When SrPb2I6 (space group P-31m) is calculated with r2SCAN+rVV10, the heat of formation is -1.13 eV atom⁻¹.

We ran r2SCAN meta-GGA on Cd5OS4 (space group I-4m2) and found that its heat of formation is -0.85 eV atom⁻¹.

We ran r2SCAN meta-GGA on GdCu4In (space group F-43m) and found that its heat of formation is -0.28 eV atom⁻¹.

When titanium monoboride (space group R-3m) is calculated with r2SCAN meta-GGA, the heat of formation is -0.80 eV atom⁻¹. In the lab, TiB (Pnma) shows a formation enthalpy of -160 kJ/mol, or -0.829 eV/atom (298 K).

When Al2Mn3O12Si3 (space group Ia-3d) is calculated with r2SCAN+U+rVV10, the heat of formation is -2.90 eV atom⁻¹. In the lab, it shows a formation enthalpy of -5695 kJ/mol (polycrystal).

When dicalcium nitride (space group R-3m) is calculated with rev-vdW-DF2, the heat of formation is -0.90 eV atom⁻¹.

We ran rev-vdW-DF2 on PReW (space group F-43m) and found that its heat of formation is 0.18 eV atom⁻¹.

When CrFeMn2O6 (space group Ibca) is calculated with r2SCAN+U, the heat of formation is -2.00 eV atom⁻¹.

We ran r2SCAN meta-GGA on LiMo4S8 (space group P-6m2) and found that its heat of formation is -0.95 eV atom⁻¹.

When V4W3 (space group I4/mmm) is calculated with r2SCAN meta-GGA, the heat of formation is -0.06 eV atom⁻¹.

We ran DFT (PBE) on F3Gd2NaO2 (space group R3m) and found that its heat of formation is -3.46 eV atom⁻¹.

When K2NiP2 (space group Cmcm) is calculated with r2SCAN meta-GGA, the heat of formation is -0.35 eV atom⁻¹.

We ran DFT (PBE) on Mn3O6W (space group R3) and found that its heat of formation is -1.68 eV atom⁻¹.

When KMgP (space group P4/nmm) is calculated with LAK, the heat of formation is -0.80 eV atom⁻¹.

When BaFRuSb (space group P4/nmm) (no spin) is calculated with r2SCAN meta-GGA, the heat of formation is -1.92 eV atom⁻¹.

We ran HSE06 hybrid DFT on BiO6Sr2Ta (space group R3) and found that its heat of formation is -2.57 eV atom⁻¹.

We ran DFT (PBE) on LuAl2B6 (space group Pmma) and found that its heat of formation is -0.32 eV atom⁻¹.

We ran r2SCAN meta-GGA on BC2CrV2 (space group Cmcm) and found that its heat of formation is -0.55 eV atom⁻¹.

When Ba5I3SbSn (space group Cm) is calculated with r2SCAN+rVV10, the heat of formation is -1.53 eV atom⁻¹.

We ran HSE06 hybrid DFT on NaNb6O15F (space group Amm2) and found that its heat of formation is -2.71 eV atom⁻¹.

We ran r2SCAN+rVV10 on Cs2FeCrS4 (space group C2) and found that its heat of formation is -1.16 eV atom⁻¹.

We ran r2SCAN+rVV10 on La2Ru2Br (space group Amm2) (no spin) and found that its heat of formation is -0.79 eV atom⁻¹.

When NaSn2Tl (space group C2221) is calculated with r2SCAN meta-GGA, the heat of formation is -0.10 eV atom⁻¹.

We ran r2SCAN meta-GGA on Cl6LuY (space group Amm2) and found that its heat of formation is -2.56 eV atom⁻¹.

We ran r2SCAN meta-GGA on Ca2H4MgTe (space group P4/mmm) and found that its heat of formation is -0.73 eV atom⁻¹.

We ran r2SCAN+rVV10 on CuSe2Y (space group P3m1) and found that its heat of formation is -1.42 eV atom⁻¹.

We ran r2SCAN+rVV10 on CsNi3S4 (space group P6/mmm) and found that its heat of formation is -0.70 eV atom⁻¹.

We ran r2SCAN+rVV10 on AgPa2RbSe6 (space group P-31m) and found that its heat of formation is -1.32 eV atom⁻¹.

We ran DFT (PBE) on Mn2N2Sr (space group P-3m1) and found that its heat of formation is -0.36 eV atom⁻¹.

When GdZn2 (space group Imma) is calculated with r2SCAN+rVV10, the heat of formation is -0.41 eV atom⁻¹.

When CoMnSe2 (space group P-4m2) is calculated with r2SCAN+rVV10, the heat of formation is -0.57 eV atom⁻¹.

We ran r2SCAN+U on F5Fe2 (space group C2/c) and found that its heat of formation is -2.56 eV atom⁻¹.